Crystal, Symmetry, System, Functional, Remark, Result, experimental value
LiPtF6, No. 148, +1.5% biaxial strain in the (0001) plane, DFT (PBEsol), doubtful, cell length a 5.087 Å, "unstrained LiPtF6 (R-3): a = 4.975 Å (single crystal, 100 K, single-crystal X-ray diffraction)"
GaAl5P6, No. 8, -, DFT (PBEsol), -, cell length a 20.07 Å; lattice parameter b 3.868 Å; unit-cell edge length c 6.691 Å; calculated density 2.647 g/cm³; mean distance to the closest neighbouring atom 2.366 Å; β (conventional cell) 109.4 °, -
Ru5Cu2Al7, P4/mmm, +1.6% biaxial strain in the (001) plane, r2SCAN meta-GGA, -, cell length a 3.070 Å; unit-cell edge length c 19.98 Å; calculated density 7.242 g/cm³; mean distance to the closest neighbouring atom 2.573 Å; minimum first-shell distance around Ru 2.524 Å; longest Ru–neighbour distance in the first coordination sphere 3.070 Å, -
aluminum antimonate (AlSbO4), No. 152, at 1.5 GPa, DFT (PBE), -, cell length a 5.188 Å; unit-cell edge length c 11.87 Å; calculated density 3.831 g/cm³; mean distance to the closest neighbouring atom 1.787 Å; minimum first-shell distance around Sb 1.886 Å; longest Sb–neighbour distance in the first coordination sphere 1.895 Å, -